Computed values

When W3Ir5 (Amm2) (on the lattice of V3Ir5) is calculated with MS-PBEl, the calculated VBM–CBM gap is 0.00 eV. We ran r2SCAN+SOC on SrIrAl₄Si₂ (P4/mmm) (fixed CaIrAl₄Si₂ cell) and found that its density of electronic states g(E) within roughly 0.2 eV on either side of the Fermi level is 0.187 states/eV per atom. We ran DFT (r2SCAN) on Cs₂AgInCl₆ double perovskite (Fm3̄m) and found that its volume per atom is 29.1 A^3/atom. In the lab, it shows a volume of 28.68 Å³/atom (213 K, diffraction). When BiF₃ (Cmcm) is calculated with MS2, the E_f is -2.28 eV atom⁻¹. Experiment gives BiF3 (phase not stated) a formation enthalpy of -900 kJ/mol, or -2.33 eV/atom (298 K). We ran HSEsol on ordered Ti₂BiSb₂.₅As₀.₅ (Amm2) (-1.2% (010) biaxial strain) and found that its volume per atom is 20.3 A^3/atom. We ran HISS on Ag₂HgGeSe₄ (I4̄) and found that its volume per atom is 26.4 A^3/atom. We ran hybrid DFT (HSE06) on CaTe (P63/mmc) and found that its volume per atom is 32.8 A^3/atom. Experiment gives CaTe (Fm-3m) a volume of 31.93 Å³/atom (diffraction). When Al₄AsBi₃ (Pmm2) (fixed Al₄AsSb₃ cell) is calculated with HISS, the calculated VBM–CBM gap is 1.02 eV. We ran hybrid DFT (HSE06) on MgSnP₂O₈ (C2/m) (-1.5% (100) biaxial strain, out-of-plane dimension fixed) and found that its calculated VBM–CBM gap is 5.05 eV. When LuZrGe₄ (Pm) is calculated with DFT (PBEsol) (remark: doubtful: it relaxed to a cell whose proportions differ from the given one's by over 8%), the density of electronic states g(E) within roughly 0.2 eV on either side of the Fermi level is 0.281 states/eV per atom, the Hill shear modulus is 72.59 GPa, the Hill Young's modulus E_H is 175.3 GPa, the ν (Hill average) is 0.207, the longitudinal wave velocity of the polycrystalline aggregate is 4.851 km s⁻¹ and the transverse wave speed c_T in a polycrystalline solid is 2.947 km s⁻¹. We ran PET-MAD-S 1.6+D3(BJ) (machine-learned potential) on Ba₄Ge₃O₁₀ (I4/mmm) (+0.75% axial strain in the [110] direction) and found that its minimum optical phonon frequency ω_min at the Γ point (imaginary modes negative) is 67.78 cm^-1. We ran SCAN+rVV10 on MgPdO₃ (P6₃22) and found that its E_f is -1.49 eV atom⁻¹. When SnSTe (R3̄m) is calculated with HISS, the calculated VBM–CBM gap is 0.00 eV. We ran DFT (PBEsol) on KTlBr₂ (P4/mmm) and found that its volume per atom is 35.2 A^3/atom. We ran DFT (LDA) on K₂SrMgBi₂ (P4̄m2) and found that its volume per atom is 36.4 A^3/atom. We ran r2SCAN+D3(BJ)-ATM on KNa2POS3 (Cm) (at 1.5 GPa) and found that its orientationally averaged electronic relative permittivity ε_r,∞ is 3.312 and its long-wavelength refractive index n_∞ averaged over polarisation directions is 1.820. When LiAlTe₂O₈ (C2/m) (fixed LiAlSe₂O₈ cell) is calculated with DFT (PBEsol), the calculated VBM–CBM gap is 1.27 eV. When NaCd₂GaSe₃S (Cm) is calculated with PET-MAD-S 1.6 (machine-learned potential), the Hill shear modulus is 13.02 GPa, the Hill Young's modulus E_H is 35.44 GPa, the highest zone-center phonon frequency of the computed cell is 329.3 cm^-1, the excess enthalpy over a mechanical mixture of I4̄2m NaCd₂GaS₄ and I4̄2m NaCd₂GaSe₄ is 1.548 meV/atom, the ν (Hill average) is 0.361 and the longitudinal wave velocity of the polycrystalline aggregate is 3.629 km s⁻¹. When La2AgAl7 (P-4m2) is calculated with DFT (PBEsol), the intrinsic resistivity at 300 K is 42.1 uOhm cm. We ran PET-MAD-S 1.6 (machine-learned potential) on AlBN₂ (P4̄m2) and found that its volume per atom is 8.0 A^3/atom. When TiO₂ (Pmmn) is calculated with DFT (r2SCAN) (remark: doubtful: two programs disagree under PBEsol), the c is 6.119 angstrom and the mean distance between the titanium site and the 7 closest atoms is 2.139 angstrom. We ran PBEsol+DMFT on TiIrSi (P6̄2m) and found that its maximum long-time d-shell magnetic moment in the paramagnetic phase is 0.140 μ_B, its maximum short-time (τ = 0) d-shell moment is 1.593 μ_B and its quasiparticle mass renormalization is 1.128. When ThCr2Si2-type LaCo₂P₂ (I4/mmm) is calculated with r2SCAN+SOC, the magnetization M is 0.26 μ_B/atom. Measurements on it find a saturation moment per atom of 0.156 μB (tetragonal, magnetic measurement). When TiV₂S₄Se₂ (P3̄m1) is calculated with rVV10, the density of electronic states g(E) within roughly 0.2 eV on either side of the Fermi level is 0.408 states/eV per atom, the degree of spin polarisation around E_F is 19.78 %, the Hill shear modulus is 24.92 GPa, the Hill Young's modulus E_H is 61.39 GPa, the C11 is 110.8 GPa and the C12 is 14.95 GPa.